ferrous chromite (Fd$\bar{3}$m) was studied in r²SCAN+rVV10, where its net spin moment equals 0.3 μB per atom. In experiments on it, the saturation moment per atom is 0.12 μB (spinel, 4 K).
Within PBEsol, Mg5 O6 Zn1 (P$\bar{3}$m1) is found to have an effective mass of electrons of 0.38 m_e.
N2 V1 W1 (Imm2) (-1% [100] uniaxial strain) was studied in r²SCAN+rVV10, where its average DOS within approximately ±0.2 eV of the Fermi level equals 0.499 states/eV per atom and its average electron speed at the Fermi level equals 4.078 10⁵ m/s.
Within PET-OMat-S (machine-learned potential), Au3 Sb1 (P$\bar{6}$m2) is found to have a cell volume per atom of 20 Å^3/atom.
As1 B1 In1 P1 (Pmm2) was studied in LDA, where its cell volume per atom equals 18 Å^3/atom.
Bi1 Na2 Nb1 O6 (R$\bar{3}$) (under an applied pressure of 2 GPa) was studied in PBE, where its theoretical bandgap equals 1.1 eV.
Within SevenNet-0 (machine-learned potential), Fe1 Ir1 Pt2 (Fm$\bar{3}$m) is found to have a frequency of the lowest Γ-point optical mode (negative values denote imaginary frequencies) of 108.2 cm⁻¹.
hexagonal boron nitride (under an applied pressure of 1 GPa) was studied in HSE06@PBE, where its theoretical lowest direct bandgap equals 4.711 eV. Measurements on BN (hexagonal (h-BN), P63/mmc) find a smallest direct gap of 6.45 eV (film, doped, 300 K, photocurrent excitation spectroscopy).
Within PBE, tetragonal Be$_{12}$Ti is found to have a cell volume per atom of 8 Å^3/atom.
Co1 Si1 V1 (F$\bar{4}$3m) was studied in r²SCAN, where its cell volume per atom equals 13 Å^3/atom. In the lab, Co1 Si1 V1 (Pnma) shows a volume of 12.23 Å³/atom (293 K, diffraction).
As1 Br1 Sn1 (P3m1) was studied in TPSS, where its theoretical bandgap equals 0.3 eV.
Fe1 Ni1 Pt2 (P4/mmm) (-1.2% [001] uniaxial strain) was studied in PBE, where its strain averaged over the two transverse directions equals 0.400 %.
GeSi9 (R3m) was studied in PBE, where its reciprocal of the direction-averaged inverse hole effective mass equals 0.208 m_e.
tetragonal PbTiO3 (P4mm) (-1% uniaxial strain along [001]) was studied in PBEsol, where its lattice constant a equals 3.884 angstrom, its lattice parameter c equals 4.164 angstrom, its density ρ equals 8.013 g/cm3, its nearest-neighbor distance averaged over all atoms equals 2.000 angstrom, its minimum first-shell coordination distance d$_{min}$ of Pb equals 2.501 angstrom and its maximum distance from Pb to its first-shell neighbors equals 2.786 angstrom. When unstrained PbTiO3 (P4mm) is measured, the density is 7.9 g/cm³ (single crystal). When unstrained PbTiO3 (tetragonal perovskite, P4mm) is measured, a = 3.904, c = 4.15 Å (298 K).
Li2CaGeO4 (I-42m) (-1% biaxial strain in the (001) plane) was studied in PBEsol, where its cell volume per atom equals 11 Å^3/atom. As measured, unstrained Li2CaGeO4 (I-42m) has a volume of 10.89 Å³/atom (diffraction).
Within r²SCAN, monoclinic HfO2 (P21/c) (+2.4% biaxial strain in the (001) plane) is found to have an average in-plane stress (tensile positive) of 10.17 GPa.